Calculated properties

Sb4Se3Te3, sheet, +3% biaxial strain in its plane by PBEsol => electron effective mass 0.10 m_e
HfZrTi2O8 in P422, -4.5% axial strain along [110] at fixed cross-section by r²SCAN (remark: doubtful) => electron effective mass 3.40 m_e
Ba2PbHf3O9 in P4/mmm by PBE => electron effective mass 0.91 m_e
YSc3GaN5 in Cm by PBEsol => electron effective mass 0.27 m_e
ordered Sn0.75Si0.25O2 in P2/m by GLLB-SC => electron effective mass 0.29 m_e
ordered PbSe0.5Te0.5 in Pm by PBE (remark: doubtful) => electron effective mass 0.15 m_e
ordered Mg0.2Zn0.8O in Cm, (100) biaxial strain, ε_∥ = +2%, ε_⊥ = 0 by AM05 => electron effective mass 0.18 m_e
K4AgAuSbAs in Cm by PBEsol => electron effective mass 0.31 m_e
Zn2InGaO5 in P63/mmc by PBE => electron effective mass 0.18 m_e [measured: electron mass 0.2 m_e (Seebeck coefficient against carrier density)]
sodium metaniobate (NaNbO3) in R3m by PBE => electron effective mass 0.87 m_e
GeBiSbTe4, atomically thin sheet by GLLB-SC => electron effective mass 0.11 m_e
ordered Sn0.5Si0.5O2 in C2, under uniaxial strain of -0.8% in the [010] direction by LDA => electron effective mass 0.71 m_e
ordered Ge0.75Si0.25O2 in R-3 by PBEsol => electron effective mass 0.21 m_e
AlB5N6 in P-62m, -1.5% uniaxial strain along [1-100] by LDA (remark: doubtful) => electron effective mass 0.94 m_e
SnSrTi2O6 in P4mm by PBE+U (remark: doubtful) => electron effective mass 0.80 m_e
Al4TeSe2S in P3m1 by PBE+D3(BJ) => electron effective mass 0.68 m_e
Ca2ZrHfO6 in Fm-3m, at the lattice parameters of Sr2ZrHfO6 by PBE => electron effective mass 0.52 m_e
ZrGeSiO6 in P2 by r²SCAN => electron effective mass 0.69 m_e
Cu2InGaO4 in Pnnm by PBE => electron effective mass 0.45 m_e
In2GaAlO6 in P-6m2, under an applied pressure of 8 GPa by LDA => electron effective mass 0.26 m_e
InGaAl2O6 in R3 by SCAN => electron effective mass 0.33 m_e
MgCd4Zn3O8 in Pm, -2.4% uniaxial strain along [001] by LDA => electron effective mass 0.09 m_e
PbSiCl6 in C2, under uniaxial strain of -2.4% in the [100] direction by PBE+D3(BJ) => electron effective mass 1.52 m_e
sodium metagermanate (Na2GeO3) in Cmc21, -3% isotropic strain within the (001) plane by r²SCAN => electron effective mass 0.44 m_e